Calculated properties

Calculations on Ta3Mo3C4N2 (P2) with PBEsol yield a bulk modulus K of 354 GPa.
Calculations on the (110) Ir₄Ni₅ surface (#139) (11.0 Å slab) with r2SCAN yield a density of states within about 0.2 eV of the Fermi energy of 1.563 states/eV per atom.
Calculations on Cr substituting for Nb in C40 NbSi2 (P6422) (11.1% Cr) with r2SCAN yield a density of states within about 0.4 eV of the Fermi energy of 0.317 states/eV per atom.
With MGGAC, we obtain for a sheet of Hf2S3Se (P21/m) (2 layers) an ionization energy of 6.71 eV.
Calculations on Nb substituting for Zr (site 3 of 3) in Zr5Ti3N8 (P4/mmm) (10% Nb) with r2SCAN yield a lattice constant a of 3.161 Å, a lattice constant c of 17.80 Å, an avg. dopant–NN distance (6 neighbors) of 2.262 Å and a ΔV_atom/V_atom of -0.831 %.
Calculations on the (11-20) surface of CaAlSiH (P3m1) (4.1 Å film) with r²SCAN+rVV10 yield an ionization energy of 4.06 eV.
Calculations on a neutral Sn vacancy defect (site 1 of 3) in Ni₂InSn (#25) (24-site supercell, all Δμ = 0 relative to the elemental phases) with HSE06 (remark: doubtful: it includes the strain energy of another functional's geometry) yield a formation energy of 2.82 eV.
Calculations on a neutral Mg vacancy defect in CaMgGe (#157) (27-site supercell, all Δμ = 0 relative to the elemental phases) with r2SCAN yield a formation energy of 1.68 eV.
With HSEsol, we obtain for fergusonite gadolinium niobate a calculated bandgap energy of 5.07 eV. Experiment gives GdNbO4 (C2/c) a band gap of 4.93 eV (monoclinic fergusonite, powder, UV-vis diffuse reflectance).
With PBEsol, we obtain for zinc tantalate (#5) an average distance from Ta to its 2 nearest neighbors of 1.851 Å.
Calculations on the (100) surface of Ca2AsH (P4/nmm) (6.5 Å film) with HSE06 yield an ionization energy of 3.56 eV.
Calculations on a neutral Zr vacancy defect in Zr₂WSi₂ (#127) (30-site supercell, all Δμ = 0 relative to the elemental phases) with r2SCAN yield a formation energy of 4.71 eV.
With PBEsol+DMFT, we obtain for Ni-site Pt in Fe₂NiGa (#123) (doped with 12.5% platinum) a maximum dynamically screened moment of a d shell in the paramagnetic state of 1.966 μ_B and a largest equal-time local magnetic moment of any d shell of 2.411 μ_B.
Calculations on the (001) BaPt₄Si₄ surface (#87) (9.2 Å slab) with optB88-vdW yield a work function of 4.23 eV.
Calculations on Cu₂Au₂In₅Sn₃ (#42) with r2SCAN yield an average distance from Cu to its 8 nearest neighbors of 2.766 Å.
Calculations on a neutral Ru vacancy defect in SrRuAgP (#129) (32-site supercell, all Δμ = 0 relative to the elemental phases) with PET-OMAD-S (machine-learned potential) yield a formation energy of 2.16 eV.
With PBEsol, we obtain for the (0001) Pd₃Se₂ surface (#155) (10.4 Å slab) a work function of 5.25 eV.
With vdW-DF2, we obtain for the (100) MnAuZn₂ surface (#119) (6.0 Å slab) (remark: doubtful: it includes the strain energy of another functional's geometry) a γ_surf of 1.04 J m-2.
With vdW-DF3-opt2, we obtain for NaSnF₂Cl (#11) (remark: doubtful) an effective mass of electrons of 0.81 m0.
Calculations on neutral Li at an interstitial site in Ge₄Si₃ (#8) (supercell size: 42 atoms, chemical potential limit: Ge-rich) with HSE06 (remark: doubtful: it includes the strain energy of another functional's geometry) yield a formation energy of 0.60 eV.
Calculations on Rh-site Ir in Sr₂Rh₂Ga₃ (#12) (substituted fraction x = 1/8) with SG4 (remark: doubtful: the cells may differ in a second way, such as a distortion that only some of them made, so their differences needn't come from the stated change) yield a density of states within about 0.4 eV of the Fermi energy of 0.437 states/eV per atom.
Calculations on beta-ruthenium tetraphosphide (#2) with PET-OMAD-S (machine-learned potential) yield a formation energy per atom of -0.52 eV atom⁻¹.
Calculations on the (100) La₃Ni₇Cu₂ surface (#12) (12.3 Å slab) with r²SCAN+rVV10 yield a γ_surf of 1.64 J m-2.
Calculations on a two-dimensional crystal of HfSeHBr (#160) (3 monolayers) with rev-vdW-DF2 (remark: doubtful: the gap is so narrow that the bands may be crossed or inverted) yield a calculated bandgap energy of 0.04 eV.